DFT results

Calculations on W5NbTa2 in P-4m2, no. 115 with BEEF-vdW yield an average volume per atom of 17 Å³ per atom.
Calculations on Heusler SnPd2Sc (uniaxial strain ∥ [001]: +1%) with DFT (r2SCAN) yield a density ρ of 8.934 g/cm^3, a mean nearest-neighbor separation of 2.833 Å, a shortest bond length from Sn to its first coordination sphere of 2.833 Å, a largest Sn–ligand distance in the first coordination shell of 2.833 Å and an average transverse strain of -0.444 %.
Calculations on Cu2Ni in P-3m1, no. 164 with vdW-DF2 yield an average volume per atom of 13 Å³ per atom.
With DFT (PBEsol), we obtain for Ta2Ge in I4/mcm, no. 140 (with the lattice vectors of Hf2Ge) a (ρλ)_c of 12.71 10⁻¹⁶ Ω m².
With DFT-LDA, we obtain for AlCdSbS in R3m, no. 160 an average volume per atom of 26 Å³ per atom.
With hybrid DFT (HSE06), we obtain for GaZnCoPt in F-43m, no. 216 (remark: not the ground state) a lowest zone-centre optic mode frequency (negative when imaginary) of 134.2 cm⁻¹.
Calculations on B1 InN (shear strain of +6.75% between the [110] and [001] directions) with HSE12+SOC yield a calculated direct gap Eg,dir of 2.034 eV, an energy relative to the unstrained structure of 25.22 meV per atom and a τ_shear of 9.675 GPa. As measured, unstrained InN (wurtzite, P63mc) has a band gap of 0.69 eV (298 K).
Calculations on ZnO (biaxially strained by +2.4% in the (10-10) plane) with DFT (r2SCAN) (remark: without LO-TO splitting) yield a highest-frequency Γ mode without LO–TO splitting of 531 cm⁻¹. When ZnO (P63mc) is measured, the highest zone-centre phonon is 552 cm⁻¹ (the silent B1 mode, at 10 K, by inelastic neutron scattering, on a single crystal).